LDA gives the (100) Ru₃Co₄ surface in No. 12 (slab thickness = 12.4 Å) a workfunction of 5.19 eV.
GGA-PBE gives the (101̄0) TiZr₂N₃ surface in No. 164 (slab thickness = 11.0 Å) a γ_surf of 2.46 J/m^2.
GGA-PBEsol gives a sheet of Sc3BiS2Se2Te2 (remark: doubtful) an orientationally averaged effective hole mass (harmonic average) of 0.254 m₀.
GGA-PBE gives Sr2MgMoO6 in I4/m a volume of 12.9 Å³ per atom. As measured, Sr2MgMoO6 (P-1) has a volume of 12.27 Å³/atom (diffraction).
GGA-PBE predicts that the (112̄0) YLuAsBi surface in No. 160 (slab thickness = 4.2 Å) has a theoretical direct gap Eg,dir of 0.961 eV.
vdW-DF-C09 predicts that a two-dimensional crystal of 1T-VTe₂ in No. 164 (4 layers thick) has a workfunction of 4.82 eV. As measured, VTe2 (P-3m1) has a work function of 4.7 eV (film, 1 layer, (001) face, 300 K, synchrotron photoemission).
HSE06@PBE gives the (110) chalcopyrite MgSiN₂ surface in No. 122 (slab thickness = 4.9 Å) an ionization potential of 5.93 eV.
GGA-PBEsol gives C substituting for N (site 1 of 6) in InGaAl4N6 in Cm (1 in 24) a substitutional energy of 4.75 eV.